Computed values

We ran PBEsol on ordered Ni$_2$Ge$_{0.5}$Si$_{0.5}$ (P$\bar{6}$m2, no. 187) (at a pressure of 5 GPa) and found that its lattice constant a is 3.897 Å, its lattice constant c is 4.922 Å, its density is 8.605 g/cm³, its mean distance to the nearest neighbour is 2.307 Å, its shortest distance from Ge to its first shell of neighbours is 2.250 Å and its longest distance from Ge to its first shell of neighbours is 2.574 Å.
We ran r2SCAN on C36 Laves phase Co$_2$Nb and found that its volume is 12 Å³ per atom. Experimentally, Co2Nb (Fd-3m) has a volume of 12.95 Å³/atom (diffraction).
When Ti2SSe3 (P3m1) is calculated with GFN1-xTB (tight binding) (remark: doubtful: it relaxed to a cell whose proportions differ from the given one's by over 8%), the volume is 19 Å³ per atom.
When ordered In$_{0.25}$Al$_{0.75}$P$_{0.25}$As$_{0.75}$ (Cm, no. 8) is calculated with PBEsol (remark: without LO-TO splitting), the highest zone-center phonon frequency is 410 cm⁻¹.
We ran PBE on a two-dimensional (2D) nanosheet of S$_2$W (uniaxial strain ε$_{yy}$ = +0.8%, y in-plane and ⊥ shortest lattice vector) and found that its mean distance to the nearest neighbour is 2.420 Å, its height between the outermost atoms is 3.136 Å, its shortest distance from W to its first shell of neighbours is 2.420 Å, its longest distance from W to its first shell of neighbours is 2.426 Å and its transverse strain in the plane is -0.169 %.
When ordered Sr$_{0.5}$Ca$_{0.5}$TiO$_3$ (I$\bar{4}$2m, no. 121) (-3.6% equibiaxial strain in (001), other strain components zero) is calculated with r2SCAN+D3(BJ)-ATM, the lowest optical phonon at the zone centre (negative if imaginary) is 83.86 cm⁻¹, the mean electronic relative permittivity is 5.598, the long-wavelength refractive index (mean over directions) is 2.366 and the birefringence (extraordinary less ordinary index) is -0.020.
When FeNiB2 (Pmc21) (+2.25% biaxial strain in the (001) plane, other dimensions held) is calculated with PBEsol, the calculated band gap is 0.0 eV.
We ran LDA on Ce (Cmcm, no. 63) and found that its volume is 23 Å³ per atom. In experiments on Ce (Fm-3m), the volume is 34.37 Å³/atom (diffraction).
We ran PBE on CoCuNiSn (P2$_1$/m, no. 11) (ε_[001] = -0.75%, uniaxial) and found that its density of states within about 0.2 eV of the Fermi level is 0.969 states/eV per atom, its spin polarisation near the Fermi level is -49.29 %, its largest spin moment on one atom is 1.212 μB, its energy relative to the unstrained cell is 0.350 meV/atom and its uniaxial stress, positive in tension is -1.081 GPa.
When CdHg$_6$Se$_3$Te$_4$ (R3m, no. 160) is calculated with PET-OMat-S (machine-learned potential), the lowest optical phonon at the zone centre (negative if imaginary) is 13.90 cm⁻¹.
We ran rev-vdW-DF2 on C$_2$In$_4$Sn (R3m, no. 160) (biaxially strained by +1.5% in the (0001) plane) and found that its density of states within about 0.2 eV of the Fermi level is 0.329 states/eV per atom, its energy relative to the unstrained cell is 3.159 meV/atom and its mean in-plane stress, positive in tension is 1.531 GPa.
We ran optB86b-vdW on ordered Ta$_{0.5}$Nb$_{0.5}$As$_{0.25}$P$_{0.75}$ (C2, no. 5) (ε_[010] = -3%, uniaxial) and found that its volume is 16 Å³ per atom.
We ran AM05 on AgCs$_4$LiO$_8$V$_2$ (Cm, no. 8) (ε_[100] = -3%, uniaxial) and found that its calculated smallest direct gap is 3.237 eV.
We ran PBEsol on N$_2$ScY (P4/mmm, no. 123) and found that its volume is 13 Å³ per atom.
We ran PBEsol on a two-dimensional (2D) nanosheet of ordered AlTe$_{0.25}$Se$_{0.25}$S$_{0.5}$ (remark: doubtful) and found that its electron affinity is 4.0 eV.
We ran HSE06@PBE on AuF$_5$K$_2$ (Cmcm, no. 63) and found that its calculated band gap is 2.7 eV.
We ran PET-OMat-S (machine-learned potential) on AlCo (P$\bar{6}$m2, no. 187) and found that its volume is 12 Å³ per atom.
When CoMnNi$_2$ (F$\bar{4}$3m, no. 216) (lattice parameters set to PdCoNi$_2$ values) is calculated with LDA, the density of states within about 0.2 eV of the Fermi level is 1.671 states/eV per atom, the mean Fermi velocity is 1.322 10⁵ m/s, the spin polarisation near the Fermi level is -55.80 % and the largest spin moment on one atom is 3.140 μB.
When monoclinic BaBiO$_3$ (C2/m, no. 12) (biaxially strained by +2% in the (100) plane) is calculated with PBE+D3(BJ), the volume is 18 Å³ per atom. In the lab, unstrained BaBiO3 (C2/m) shows a volume of 16.51 Å³/atom (diffraction).
When CaF2-type NiSi$_2$ is calculated with GFN1-xTB (tight binding) (remark: without LO-TO splitting), the highest zone-center phonon frequency is 185 cm⁻¹.
We ran PBEsol on ordered Sn$_{0.25}$Si$_{0.25}$Ge$_{0.5}$ (P3m1, no. 156) and found that its volume is 25 Å³ per atom.
We ran LDA on PdPtSi$_2$ (Pmn2$_1$, no. 31) (biaxially strained by -2% in the (001) plane) and found that its longest distance from Pd to its first shell of neighbours is 2.889 Å and its strain normal to the (001) plane is 2.113 %.
We ran PBE on HfMoSi$_6$Zr (P2, no. 3) and found that its volume is 15 Å³ per atom.
We ran PBEsol on InN$_4$Sc$_2$Y (I4/mmm, no. 139) and found that its elastic constant C33 is 339.7 GPa, its elastic constant C44 is 126.2 GPa, its Poisson's ratio (Hill average) is 0.235, its longitudinal speed of sound in a polycrystal is 7.751 km/s, its transverse speed of sound in a polycrystal is 4.561 km/s and its elastic Debye temperature is 650.5 K.
When Ag$_2$PdSn (Pm, no. 6) is calculated with PBE, the formation energy is -0.2 eV per atom.
When In3GaSe4 (P3m1) (+1% uniaxial strain along [0001]) is calculated with r2SCAN+D3(BJ), the mean electron effective mass is 0.12 electron masses.
We ran r2SCAN+rVV10 on a two-dimensional (2D) nanosheet of SeSn (lattice parameters set to GeSe values) and found that its electron affinity is 3.2 eV.
We ran LDA on Zr2TiN3 (P2/m) and found that its density of states within about 0.4 eV of the Fermi level is 0.399 states/eV per atom.
When Co$_2$CuNi (Pmm2, no. 25) is calculated with PBE, the volume is 11 Å³ per atom.
When NaO$_2$Sc (I4$_1$/amd, no. 141) (at a pressure of 1.5 GPa) is calculated with PBEsol, the volume is 11 Å³ per atom. In the lab, NaO2Sc (R-3m) at ambient pressure shows a volume of 11.77 Å³/atom (diffraction).
We ran PET-OMat-S (machine-learned potential) on MoN$_2$Ti (P$\bar{6}$, no. 174) (biaxially strained by +0.8% in the (0001) plane) and found that its volume is 11 Å³ per atom.
When ordered NbWS$_{3.5}$Se$_{0.5}$ (P3m1, no. 156) (ε_[1$\bar{1}$00] = +1.5%, uniaxial) is calculated with MS2 (remark: doubtful), the density of states within about 0.4 eV of the Fermi level is 0.349 states/eV per atom.